At the PBE level, YScIn2N4 (Cm) shows a theoretical density of 6.639 g/cm³ and a nearest-neighbor distance averaged over all atoms of 2.307 angstrom.
According to PBEsol, ScInSe₃ (P6₃/mmc) has a theoretical density of 5.022 g/cm³, a nearest-neighbor distance averaged over all atoms of 2.647 angstrom, a unit-cell parameter a of 4.314 angstrom, a unit-cell parameter c of 16.27 angstrom and a mean radius of the first coordination shell around the selenium site of 2.720 angstrom.
According to LDA, Nb₂TaCaO₆ (Amm2) has a theoretical density of 6.896 g/cm³, a nearest-neighbor distance averaged over all atoms of 2.009 angstrom, a unit-cell parameter a of 2.874 angstrom, a cell parameter along the b axis of 11.58 angstrom, a unit-cell parameter c of 7.277 angstrom and an avg. NN distance at the Ca site (12 neighbors) of 2.709 angstrom.
In experiments on FeNi (P4/mmm), a = 2.533, c = 3.582 Å (tetrataenite, X-ray diffraction). In experiments on FeNi (tetrataenite, P4/mmm), the density is 8.28 g/cm³. At the PBEsol level, tetrataenite (FeNi) (initial symmetry P4/mmm) shows a theoretical density of 8.843 g/cm³, a nearest-neighbor distance averaged over all atoms of 2.467 angstrom, a unit-cell parameter a of 2.467 angstrom, a unit-cell parameter c of 3.533 angstrom and a minimum nearest-neighbour distance for Ni of 2.467 angstrom.
At the PBEsol level, FePt3Si4 (R3) shows a theoretical density of 11.67 g/cm³, a nearest-neighbor distance averaged over all atoms of 2.396 angstrom, a unit-cell parameter a of 6.808 angstrom, a unit-cell parameter c of 8.011 angstrom and an avg. NN distance at the Pt site (13 neighbors) of 2.757 angstrom.
According to PBEsol, AlAg₂BC₂ (P6̄m2) has a theoretical density of 6.455 g/cm³, a nearest-neighbor distance averaged over all atoms of 2.104 angstrom, a unit-cell parameter a of 3.108 angstrom, a unit-cell parameter c of 8.538 angstrom and an avg. NN distance at the Ag site (18 neighbors) of 2.895 angstrom.
According to PBE, HfTaO4 (P21/c) has a theoretical density of 9.459 g/cm³, a nearest-neighbor distance averaged over all atoms of 2.052 angstrom, a unit-cell parameter a of 5.782 angstrom, a cell parameter along the b axis of 4.850 angstrom, a unit-cell parameter c of 5.833 angstrom and a cell angle beta (conventional cell) of 114.6 degrees.
According to PBEsol, YScInN3 (Cmcm) has a theoretical density of 6.313 g/cm³, a nearest-neighbor distance averaged over all atoms of 2.276 angstrom, a unit-cell parameter a of 4.678 angstrom, a cell parameter along the b axis of 13.95 angstrom and a unit-cell parameter c of 4.687 angstrom.
At the rev-vdW-DF2 level, ScBN2 (P-6m2) shows a theoretical density of 2.292 g/cm³, a nearest-neighbor distance averaged over all atoms of 1.828 angstrom, a unit-cell parameter a of 3.165 angstrom, a unit-cell parameter c of 6.993 angstrom and an avg. NN distance at the Sc site (3 neighbors) of 1.828 angstrom.
Experimentally, unstrained AlP (cubic, F-43m) has a density of 2.4 g/cm³ (300 K). According to PBE, cubic aluminum phosphide ((110)-plane biaxial strain: +1.6%) has a theoretical density of 2.255 g/cm³, a nearest-neighbor distance averaged over all atoms of 2.393 angstrom, a minimum first-shell distance around Al of 2.393 angstrom, a maximum distance from Al to its first-shell neighbors of 2.412 angstrom and a lattice strain Δd/d_0 of the (110) planes of -0.903 %.
At the PBE level, InAg (P4mm) (input structure: Cmm2, No. 35) shows a theoretical density of 8.535 g/cm³, a nearest-neighbor distance averaged over all atoms of 3.032 angstrom, a unit-cell parameter a of 3.137 angstrom, a unit-cell parameter c of 13.21 angstrom and a minimum nearest-neighbour distance for Ag of 2.927 angstrom.
When RbCdF3 (Pm-3m) is measured, the density is 4.971 g/cm³ (perovskite (cubic), 298 K, X-ray) and a = 4.398 Å. According to PBEsol, cubic rubidium cadmium fluoride (Pm3̄m) has a theoretical density of 4.902 g/cm³, a nearest-neighbor distance averaged over all atoms of 2.393 angstrom, a unit-cell parameter a of 4.420 angstrom and an avg. NN distance at the Cd site (6 neighbors) of 2.210 angstrom.
Experiment gives Bi (phase not stated) a density of 9.8 g/cm³ (solid phase). According to r2SCAN, simple cubic bismuth (Pm3̄m) has a theoretical density of 10.05 g/cm³, a nearest-neighbor distance averaged over all atoms of 3.256 angstrom, a unit-cell parameter a of 3.256 angstrom and an avg. NN distance at the Bi site (6 neighbors) of 3.256 angstrom.
According to PBEsol, AlTi₂La₃O₉ (P4/mmm) has a theoretical density of 6.551 g/cm³, a nearest-neighbor distance averaged over all atoms of 2.070 angstrom, a unit-cell parameter a of 3.864 angstrom, a unit-cell parameter c of 11.60 angstrom and an avg. NN distance at the Al site (6 neighbors) of 1.903 angstrom.
According to PBEsol, In₇PAs₅Sb (R3m) has a theoretical density of 5.499 g/cm³, a nearest-neighbor distance averaged over all atoms of 2.630 angstrom, a unit-cell parameter a of 4.328 angstrom, a unit-cell parameter c of 74.32 angstrom and an avg. NN distance at the In site (4 neighbors) of 2.653 angstrom.
As measured, MnF2 (P42/mnm) has a density of 3.98 g/cm³ (given as specific gravity) and a = 4.873, c = 3.31 Å (rutile). At the PBEsol level, rutile manganese(II) fluoride (P4₂/mnm) shows a theoretical density of 4.001 g/cm³, a nearest-neighbor distance averaged over all atoms of 2.080 angstrom, a unit-cell parameter a of 4.853 angstrom, a unit-cell parameter c of 3.275 angstrom and an avg. NN distance at the Mn site (6 neighbors) of 2.109 angstrom.